DFT results

r2SCAN gives Sr2Ca3Ge3 in I4cm a heat of formation of -0.70 eV per atom.
optB86b-vdW gives trigonal Hg3HfTe2F6 in P-3m1, #164 a heat of formation of -2.08 eV per atom.
In the lab, Pt2Si (I4/mmm) shows a formation enthalpy of -190 kJ/mol (298.15 K, calorimetry). r2SCAN predicts that Pt2Si in I4/mmm has a heat of formation of -0.77 eV per atom.
r2SCAN+rVV10 predicts that cubic Ca3SbP in Pm-3m, #221 has a heat of formation of -1.17 eV per atom.
r2SCAN+D4 gives CuAuH2Se2 in P2/c a heat of formation of 0.02 eV per atom.
Measurements on LuOCl (phase not stated) find a formation enthalpy of -227 kcal/mol (298 K). optB86b-vdW gives tetragonal lutetium oxychloride (LuOCl) in P4/nmm, #129 a heat of formation of -3.21 eV per atom.
r2SCAN gives RbGaH4 in F-43m a heat of formation of -0.24 eV per atom.
r2SCAN+rVV10 predicts that TlInBr2 in Fm-3m has a heat of formation of -0.82 eV per atom.
r2SCAN predicts that L12 MnNi3 in Pm-3m has a heat of formation of -0.20 eV per atom.
r2SCAN gives orthorhombic Ta4NiBeH in I222, #23 a heat of formation of -0.21 eV per atom.
r2SCAN gives rhombohedral SrBeO2 in R-3c, #167 a heat of formation of -2.97 eV per atom.
r2SCAN predicts that NaPt3B2 in P6/mmm has a heat of formation of -0.37 eV per atom.